First-principles data

Calculations on Sr3As4 [Fdd2] with r2SCAN+rVV10 yield a mean atomic volume of 28 A^3/atom. As measured, Sr3As4 (Fdd2) has a volume of 28.30 Å³/atom (diffraction).

Calculations on tripotassium sodium disulfate (K₃Na(SO₄)₂) [#164] with DFT (r2SCAN) yield a mean atomic volume of 14 A^3/atom. As measured, it has a volume of 14.59 Å³/atom (diffraction).

Calculations on Zn₅SeS₄ [#156] with DFT (r2SCAN) yield a mean atomic volume of 20 A^3/atom.

Calculations on NbRh₅ [#65] with DFT (r2SCAN) yield a mean atomic volume of 14 A^3/atom.